DFT results

crystal; space group; system; experiment; theory; remark; highest phonon wavenumber at q = 0 (without LO–TO splitting) [cm-1]
MgCu4In; F-43m, No. 216; -; -; WC; without LO-TO splitting; 336
Zr2TaNbGe2; Immm; -1.5% biaxial strain in the (001) plane; -; PET-OMat-S (machine-learned potential); without LO-TO splitting; 281
SrB2O4; Cccm, No. 66; -; -; r2SCAN; without LO-TO splitting; 1240
In3Ga3Sb4As2; P3m1, No. 156; -; -; PBEsol; without LO-TO splitting; 221
Mn2CoZn; P4mm, No. 99; P = 2.5 GPa; -; PBEsol; "doubtful; without LO-TO splitting"; 278
LaZn4In; Cmmm, No. 65; -; -; PET-OMAD-S (machine-learned potential); without LO-TO splitting; 224
BaYTe2F; P4/mmm, No. 123; -; -; PET-MAD-S 1.6+D3(BJ) (machine-learned potential); without LO-TO splitting; 379
Hf2GeN4; I-42d; -1.2% uniaxial strain along [001]; -; r2SCAN; without LO-TO splitting; 800
Ta5Zn; P-62m, No. 189; -; -; PET-MAD-S 1.6 (machine-learned potential); without LO-TO splitting; 170
Sr3Ca3GeO8; C2/m, No. 12; under biaxial strain of -1.5% in the (001) plane; -; PBEsol; without LO-TO splitting; 552
Al3As2Sb; I-4m2, No. 119; under biaxial strain of +0.75% in the (110) plane; -; PBEsol; without LO-TO splitting; 364
Ba4PbO5; I4; +1% biaxial strain in the (001) plane; -; PBEsol; without LO-TO splitting; 369
Li2O; Fm-3m; -; highest zone-centre phonon = 520 cm⁻¹ (antifluorite, powder, Raman spectroscopy); PBEsol; without LO-TO splitting; 535
LiIn2SbTe2; I-4m2, No. 119; under biaxial strain of +1.5% in the (110) plane, other dimensions fixed; -; PBEsol; without LO-TO splitting; 308
La4Se3OAt4; Cm, No. 8; -; -; PET-MAD-S 1.6+D3(BJ) (machine-learned potential); without LO-TO splitting; 351
VCuAl2; P4/mmm, No. 123; -; -; PET-OMAD-S (machine-learned potential); without LO-TO splitting; 375